First-principles data

crystal & space group & case & experimental value & method & remark & result \\
\hline
CrVO4-type PVO4 & Cmcm & 90° spiral spin structure & PVO4 (Cmcm): ordered moment 0.8 μB (for V, 2 K, neutron powder diffraction) & HSE03 & - & maximum local spin moment 1.875 Bohr magnetons \\
C10H10Cl4N2Pt & C2/m & - & - & HSE06+D3(BJ) & - & calculated direct band gap 1.995 eV \\
In2ScN3 & P3m1 & - & - & PET-OMat-S (machine-learned potential) & - & bulk elastic modulus 126 GPa \\
CaSnCl6 & P312 & - & - & r2SCAN & - & calculated VBM–CBM gap 3.11 eV \\
CdPb4S5 & I4/mmm & - & - & LDA & - & enthalpy of formation -0.60 eV/atom \\
MnRu3Co2 & Amm2 & - & - & r2SCAN & doubtful: a missing or small moment may come from starting with too little spin, or none & volume per atom 12.0 Å³/atom \\
ordered BaMgAl0.25Ga0.75 & I4mm & under uniaxial strain of +1.5% in the [110] direction, other dimensions fixed & - & r2SCAN & - & strain-induced change in total energy 1.319 meV atom⁻¹; applied uniaxial stress (σ > 0 for tension) 0.997 GPa \\
B2S3 & P3121 & - & - & LDA & - & C13 17.54 GPa; C33 55.94 GPa; C44 30.24 GPa; Hill-averaged Poisson ratio 0.208; polycrystalline longitudinal sound velocity 5.552 km s⁻¹; polycrystalline transverse sound velocity 3.370 km s⁻¹ \\
Nb5Ge3 & I4/mcm & under 5 GPa & - & BEEF-vdW & - & density of states within about 0.4 eV of the Fermi energy 0.448 states/eV per atom \\
Sn7C7Si2 & P3m1 & - & - & SevenNet-l3i5 (machine-learned potential) & doubtful: it relaxed to a cell whose proportions differ from the given one's by over 8% & enthalpy of formation 0.96 eV/atom \\
Mg4MnCd3S4Te4 & Cm & +3% uniaxial strain along [010] & - & HSE06 & - & maximum local spin moment 4.507 Bohr magnetons \\
LiNbSe3 & R-3 & - & - & PBEsol & doubtful: the gap is so narrow that the bands may be inverted & harmonic mean of the directional hole effective masses 0.473 m0 \\
Y4CSn2 & I4/mmm & - & - & HSE06 & - & calculated VBM–CBM gap 0.00 eV \\
MgIr2Ga2 & P4/mbm & under 1.5 GPa & - & r2SCAN & - & volume per atom 15.0 Å³/atom \\
Ba2Pd2Ag & C2/c & on the lattice of Sr2Pd2Ag & - & HSE06 & - & density of states within about 0.2 eV of the Fermi energy 0.358 states/eV per atom \\
CuCoGe & P-62m & - & - & PET-OMat-S (machine-learned potential) & without LO-TO splitting & highest phonon wavenumber at q = 0 (without LO–TO splitting) 285 cm⁻¹ \\
Sn6H16O4P2 & P-1 & +1.5% biaxial (100) strain at constant perpendicular cell length & - & HSE06+D3 & - & mean nearest-neighbour distance 1.557 Å; smallest first-neighbour distance of tin 1.698 Å; largest Sn–ligand distance in the first coordination shell 1.714 Å \\
LaPdCuCd & R3m & on the lattice of LaPdCuZn & - & PBEsol & - & calculated VBM–CBM gap 0.00 eV \\
La2Rh4IrAs3 & P-4m2 & - & - & r2SCAN & without LO-TO splitting & highest phonon wavenumber at q = 0 (without LO–TO splitting) 235 cm⁻¹ \\
Au6In2Sb & C2/m & - & - & HSE06 & - & enthalpy of formation -0.07 eV/atom \\
Cd2Mg5S4Se3 & R3m & - & - & PBEsol & - & CBM effective mass 0.18 m0 \\
ordered CdHf0.5Ti0.5O3 & R3 & -3% [0001] uniaxial strain & - & PBEsol+DMFT & - & long-time d-shell moment in the paramagnet (maximum over sites) 0.000 Bohr magnetons; largest equal-time local magnetic moment of any d shell 1.165 Bohr magnetons \\
La4PdAuSn8 & Cm & - & - & MACE-MPA-0 (machine-learned potential) & - & lowest q = 0 optical phonon frequency ν_opt (minus sign if imaginary) 17.28 cm⁻¹ \\
MgVPO6 & Cm & - & - & PBEsol & doubtful & CBM effective mass 2.49 m0 \\
ScSe3 & Cmcm & -1.2% [010] uniaxial strain & - & rev-vdW-DF2 & - & volume per atom 21.0 Å³/atom \\
Sn3S4Te2 & P-3m1 & with the lattice vectors of Ti3S4Te2 & - & rev-vdW-DF2 & - & calculated VBM–CBM gap 0.00 eV \\
Mg2Ga2S2Se3 & P-3m1 & - & - & HSE12 & - & calculated direct band gap 2.009 eV \\
ZrMo2O8 (zirconium(IV) molybdate) & P-3m1 & under uniaxial strain of +2% in the [1-100] direction, other dimensions fixed & - & vdW-DF-C09 & - & calculated direct band gap 3.193 eV \\
ZnPo (zinc polonide) & P63mc & biaxially strained by +1% in the (0001) plane & - & r2SCAN & - & strain-induced change in total energy 1.730 meV atom⁻¹; average in-plane stress (tensile positive) 0.862 GPa \\
HfTiSnS6 & R-3 & ordered R-3 structure with 0% unlike-atom pairs & - & LDA & doubtful: it includes the strain energy of another functional's geometry & enthalpy of formation -1.23 eV/atom \\
wurtzite ZnTe & P63mc & +1.5% biaxial strain in the (11-20) plane & ZnTe (P63mc): band gap 2.3 eV (nanostructure, micro-photoluminescence of single nanowires at room temperature) & r2SCAN & - & calculated VBM–CBM gap 1.62 eV \\
NbRhCo4 & F-43m & moments aligned in the same direction & - & r2SCAN & - & magnetic moment 1.18 μB per atom \\